crystal	symmetry	system	experiment	theory	result
SrCu₂N₂	#10	-	-	GGA-PBEsol	unit-cell parameter a 4.056 Å; cell length b 3.308 Å; lattice parameter c 5.391 Å; density ρ 5.895 g cm⁻³; mean nearest-neighbor separation 2.030 Å; angle between the a and c axes of the conventional cell 109.0 deg
CaSn₂ZnS₄	#99	-	-	rev-vdW-DF2	density ρ 4.253 g cm⁻³; mean nearest-neighbor separation 2.621 Å; unit-cell parameter a 4.861 Å; lattice parameter c 7.784 Å; average distance from the S site to its first coordination shell 2.640 Å
Au₂ZnGeS₄	#121	-	-	GGA-PBE	average volume per atom 21.9 Å³/atom
RuCoSi₄	#123	-	-	GGA-PBE	unit-cell parameter a 3.759 Å; lattice parameter c 5.911 Å; density ρ 5.413 g cm⁻³; mean nearest-neighbor separation 2.337 Å
wurtzite AlP	-	(112̄0) in-plane biaxial strain of -3.6%	-	WC	electron band mass 0.33 m_e
h-BN	-	(0001) in-plane biaxial strain of +2.4%	unstrained BN (hexagonal, P63/mmc): band gap = 5.9 eV (direct)	r2SCANh	theoretical energy gap 4.66 eV
GaAlO₃	#161	-	GaAlO3 (alloy, R-3c): band gap = 6.45 eV (film, XPS energy-loss onset)	PBE0@PBE	theoretical energy gap 6.42 eV
NaNbO₃	#160	(112̄0) in-plane biaxial strain of +2.4%	unstrained NaNbO3 (Pbcm): volume = 11.92 Å³/atom (diffraction)	PET-OMat-S (machine-learned potential)	average volume per atom 13.5 Å³/atom
chloromagnesite (MgCl₂)	-	(0001) in-plane biaxial strain of -1.2%	-	MACE-MPA-0+D3(BJ) (machine-learned potential)	lowest zone-centre optic mode frequency (negative when imaginary) 157.2 cm⁻¹
HfTiC₂	#123	-	-	GGA-PBE	elastic constant C33 509.4 GPa; elastic constant C44 165.6 GPa; VRH Poisson's ratio 0.203; polycrystalline P-wave velocity 7.243 km s⁻¹; transverse acoustic velocity v_T in polycrystalline form 4.421 km s⁻¹; Debye temperature (elastic) 644.5 K
MgZn₃O₄	#156	-	Mg0.25Zn0.75O (alloy, wurtzite, P63mc): band gap = 3.8 eV (film, 300 K, optical absorption)	PBE0@PBE	theoretical energy gap 3.68 eV
SnO₂	#141	constrained to the TiO₂ lattice	unstrained SnO2 (rutile, P42/mnm): band gap = 3.59 eV (direct forbidden)	DFT-LDA	theoretical energy gap 3.55 eV
HfSn₂Se₆	-	2D form	-	GGA-PBEsol	unit-cell parameter a 3.767 Å; cell length b 19.73 Å; mean nearest-neighbor separation 2.683 Å; separation of the outermost nuclei along the surface normal 3.191 Å; minimum first-shell distance around Hf 2.668 Å; maximum first-shell Hf–neighbour separation r_max 2.698 Å
SnSiGe₂	#160	(0001) in-plane biaxial strain of +2%	-	SevenNet-l3i5 (machine-learned potential)	average volume per atom 25.8 Å³/atom
wurtzite BeTe	#186	-	BeTe (zincblende, F-43m): density = 5.09 g/cm³ (calculated (X-ray) density)	GGA-PBE	unit-cell parameter a 3.990 Å; lattice parameter c 6.586 Å; density ρ 4.996 g cm⁻³; mean nearest-neighbor separation 2.449 Å
Zr₂N₂S	#71	-	-	SevenNet-l3i5 (machine-learned potential)	enthalpy of formation -1.62 eV per atom